{"compound": "SnTeSe", "space_group": "C2/m", "method": "DFT-HSE06", "calculated least direct gap [eV]": 0.50, "calculated band gap with spin-orbit coupling [eV]": 0.19, "calculated least direct gap with spin-orbit coupling [eV]": 0.50}
{"compound": "Ba2Bi4Ca3", "space_group": "P21/c", "method": "DFT-HSE06", "calculated least direct gap [eV]": 0.82, "calculated band gap with spin-orbit coupling [eV]": 0.31, "calculated least direct gap with spin-orbit coupling [eV]": 0.44}
{"compound": "CdIn4MnS8", "space_group": "P-4", "method": "r2SCAN+rVV10", "calculated least direct gap [eV]": 1.83}
{"compound": "LaN2OTa", "space_group": "Fmmm", "method": "GW (G0W0@r2SCAN)", "calculated least direct gap [eV]": 1.63, "quasiparticle weight at valence top": 0.75, "quasiparticle weight at conduction bottom": 0.79, "calculated band gap with spin-orbit coupling [eV]": 1.56, "calculated least direct gap with spin-orbit coupling [eV]": 1.59, "measured": "LaN2OTa (alloy, Imma): band gap 2.0 eV (optical measurement); LaN2OTa (perovskite): optical gap 2.0 eV (powder, 298 K, diffuse reflectance onset)"}